Cd2SeTe (R3m) by HSE06@PBE -> calculated band-gap energy 0.9 eV
zincblende cadmium(II) selenide by PBEsol0 -> calculated band-gap energy 1.8 eV [observed: band gap = 1.7 eV (zincblende, 300 K)]
In2GeSiO7 (Cm), -2% biaxial strain in the (001) plane by GGA-PBEsol -> average volume per atom 12 Å³/atom
Na3LiBr4 (P-43m) by GGA-PBE -> ε(0) 4
LuAgZnP2 (P3m1) by GGA-PBEsol -> calculated smallest direct gap 0.805 eV
B2 TiRh (Pm-3m) by vdW-DF-C09 -> ΔHf -0.8 eV/atom [observed: TiRh (phase not stated): formation enthalpy = -143 kJ/mol (calorimetry at 1400 K, high-temperature mixing calorimetry)]
Ga3Al3P5As (P3m1) by GFN1-xTB (tight binding) -> stiffness matrix element C44 24.83 GPa
Ni2CoPtAl4 (P4/mmm), lattice parameters set to Ru2CoPtAl4 values by WC -> electronic DOS in a window of about ±0.2 eV centered on the Fermi energy 0.463 states/eV per atom, spin polarisation in the vicinity of the Fermi level 4.78 %, maximum atom-resolved spin moment 0.443 μ_B
Hf3ZrN4 (Cmmm), lattice parameters set to Hf3TiN4 values by PET-MAD-S 1.6 (machine-learned potential) -> Hill shear modulus 143.8 GPa, E_Hill 369.4 GPa, ν (Hill average) 0.284, polycrystalline longitudinal sound velocity 6.130 km s⁻¹, transverse wave speed cT in a polycrystalline solid 3.364 km s⁻¹, Debye temperature from elastic wave velocities 499.8 K
tetragonal hafnium(IV) oxide, under uniaxial strain of +3% in the [100] direction by GGA-PBE -> average volume per atom 12 Å³/atom [observed: unstrained HfO2 (P21/c): volume = 11.53 Å³/atom (diffraction)]
CaZn2PSb (P3m1) by PET-MAD-S 1.6 (machine-learned potential) -> stiffness matrix element C44 23.97 GPa
MnFe4 (I4/mmm), (001) plane strained biaxially by -2% by GGA-PBE (remark: doubtful) -> electronic DOS in a window of about ±0.2 eV centered on the Fermi energy 1.240 states/eV per atom, spin polarisation in the vicinity of the Fermi level -2.42 %, maximum atom-resolved spin moment 1.602 μ_B, strain energy 41.13 meV per atom, average in-plane stress (tensile positive) -11.05 GPa